Simulation summary

* In4Pt2LuY in Amm2: MACE-MPA-0 (machine-learned potential) (remark: without LO-TO splitting) highest optical phonon frequency at Γ 154 cm^-1
* YGeTaO6 in P312: N12 (remark: without LO-TO splitting) highest optical phonon frequency at Γ 762 cm^-1
* CuLiRbP in P2_1/m: PET-OMat-S (machine-learned potential) (remark: without LO-TO splitting) highest optical phonon frequency at Γ 370 cm^-1
* Rh4NiPtAl6 in C2/m: MACE-MPA-0 (machine-learned potential) (remark: without LO-TO splitting) highest optical phonon frequency at Γ 328 cm^-1
* C6Cl4F8N2O6 in P-1: rVV10 (remark: without LO-TO splitting) highest optical phonon frequency at Γ 1758 cm^-1
* Al7CoW2Ti2 in Imm2: EAM (force field) (remark: without LO-TO splitting) highest optical phonon frequency at Γ 298 cm^-1
* AgCsF4 in P4/mmm: DFT (LDA) (remark: without LO-TO splitting) highest optical phonon frequency at Γ 575 cm^-1
* PdTe in Fm-3m: optB88-vdW (remark: without LO-TO splitting) highest optical phonon frequency at Γ 133 cm^-1
* CO2 in Cmce, at 0.5 GPa: DFT (LDA) (remark: without LO-TO splitting) highest optical phonon frequency at Γ 2395 cm^-1; vs measured: CO2 (alpha-CO2 (cubic), Pa-3): highest zone-centre phonon = 2344 cm⁻¹ (film, 65 K, infrared transmission spectroscopy)
* AuBaP in I-4m2: PET-OMat-S (machine-learned potential) (remark: without LO-TO splitting) highest optical phonon frequency at Γ 305 cm^-1
* Cd4ZnSe2Te3 in Cm: Stillinger-Weber (force field) (remark: without LO-TO splitting) highest optical phonon frequency at Γ 292 cm^-1
* C14H9I in Pnma: rVV10 (remark: without LO-TO splitting) highest optical phonon frequency at Γ 3115 cm^-1